{"compound": "gamma-CuTi-type ZrAg", "system": "(100) plane strained biaxially by -1.5%, remaining dimensions unchanged", "method": "LDA", "DOS within ~0.2 eV of EF [states/eV per atom]": 0.542, "⟨vF⟩ [10⁵ m/s]": 5.124, "strain energy per atom [meV atom⁻¹]": 7.977, "average of the two in-plane principal stresses (tension taken as positive) [GPa]": -4.621}
{"compound": "InGa7Se7S", "space_group": "P3m1", "system": "+1% [11-20] uniaxial strain", "method": "PBE0@PBE", "calculated band gap [eV]": 2.0}
{"compound": "RuRhNiAl3", "space_group": "P4mm", "method": "MACE-MPA-0 (machine-learned potential)", "elastic constant C44 [GPa]": 107.3, "Poisson's ratio (Voigt–Reuss–Hill average)": 0.263, "polycrystalline longitudinal sound velocity [km s⁻¹]": 6.667, "transverse elastic wave velocity in the polycrystal [km s⁻¹]": 3.783, "Debye temperature from elastic wave velocities [K]": 531.4}
{"compound": "CuInAl", "space_group": "F-43m", "system": "on the lattice of AuInAl", "method": "AM05", "DOS within ~0.2 eV of EF [states/eV per atom]": 0.382, "⟨vF⟩ [10⁵ m/s]": 11.35}
{"compound": "TaWS4", "system": "freestanding sheet, uniaxial strain εyy = +1.5%, y in-plane and ⊥ shortest lattice vector", "method": "r2SCAN", "lowest optical phonon frequency at Γ (imaginary shown as negative) [1/cm]": 114.7}
{"compound": "PtNi7Si8", "space_group": "Cm", "method": "r²SCAN+rVV10", "DOS within ~0.4 eV of EF [states/eV per atom]": 0.270}
{"compound": "Cu7In3", "space_group": "C2", "system": "-1% uniaxial strain along [010]", "expt.": "unstrained Cu7In3 (P-1): volume = 14.67 Å³/atom (diffraction)", "method": "PET-OMAD-S (machine-learned potential)", "volume [Å³/atom]": 14}
{"compound": "InGaAlN3", "space_group": "Cm", "method": "PET-OMat-S (machine-learned potential)", "remark": "without LO-TO splitting", "top zone-centre optical mode [1/cm]": 710}
{"compound": "orthorhombic gadolinium scandate", "system": "under biaxial strain of -1.5% in the (001) plane", "method": "rigid-ion Morse (force field)", "strain energy per atom [meV atom⁻¹]": 5.427, "average of the two in-plane principal stresses (tension taken as positive) [GPa]": -4.680}
{"compound": "Al6Se7", "space_group": "P21/m", "system": "lattice parameters set to In6Se7 values", "method": "PBE", "calculated band gap [eV]": 0.5}
{"compound": "K6ZnS4", "space_group": "P63mc", "system": "uniaxial strain ∥ [11-20]: +1.5%, transverse dimensions constant", "method": "PBEsol", "remark": "doubtful", "hole effective mass mh* harmonically averaged over directions [m0]": 1.330}
{"compound": "NiAuAl", "space_group": "I-4m2", "method": "PBEsol", "DOS within ~0.2 eV of EF [states/eV per atom]": 0.576, "⟨vF⟩ [10⁵ m/s]": 6.330}
{"compound": "Ge3Si", "space_group": "P63mc", "system": "under biaxial strain of -2.4% in the (0001) plane", "method": "GFN1-xTB (tight binding)", "remark": "doubtful: the gap is so narrow that the bands may be crossed or inverted", "calculated direct gap Eg,dir [eV]": 0.437}
{"compound": "RhCo3", "space_group": "R-3m", "method": "AM05", "DOS within ~0.2 eV of EF [states/eV per atom]": 1.182, "⟨vF⟩ [10⁵ m/s]": 2.983, "DOS spin polarization near EF [%]": -54.87, "maximum atom-resolved spin moment [Bohr magnetons]": 1.883}
{"compound": "Ge3Si3N8", "space_group": "R-3m", "system": "under biaxial strain of +1.5% in the (0001) plane", "method": "PBE", "calculated band gap [eV]": 1.6}
{"compound": "Ba4PbZr5O15", "space_group": "P4/mmm", "method": "MACE-MPA-0 (machine-learned potential)", "heat of formation [eV/atom]": -3.2}
{"compound": "InF3", "space_group": "Pm-3m", "method": "PBE", "bulk modulus K [GPa]": 86}
{"compound": "In3Pb", "space_group": "Cmmm", "method": "PET-OMAD-S (machine-learned potential)", "remark": "doubtful", "heat of formation [eV/atom]": 0.0}
{"compound": "Al5P3As2", "space_group": "R3m", "system": "+2% [0001] uniaxial strain", "method": "PBE", "remark": "without LO-TO splitting", "top zone-centre optical mode [1/cm]": 436}
{"compound": "Ba7CaSn8O24", "space_group": "Pm-3m", "method": "rigid-ion Morse (force field)", "polycrystalline longitudinal sound velocity [km s⁻¹]": 6.290, "transverse elastic wave velocity in the polycrystal [km s⁻¹]": 3.614, "Debye temperature from elastic wave velocities [K]": 496.9}
{"compound": "CaMg2Sb2", "space_group": "P-3m1", "system": "under biaxial strain of -1.5% in the (0001) plane", "method": "HSE06@PBE", "calculated band gap [eV]": 1.5}
{"compound": "LiInSnSb2", "space_group": "P-4m2", "method": "WC", "volume [Å³/atom]": 33}
{"compound": "CsFeSe2", "space_group": "Immm", "system": "opposite spins on successive (001) layers", "method": "PBE", "net magnetization [Bohr magnetons per atom]": 0.0}
{"compound": "AuGaAl", "space_group": "F-43m", "method": "SevenNet-0 (machine-learned potential)", "lowest optical phonon frequency at Γ (imaginary shown as negative) [1/cm]": 137.1}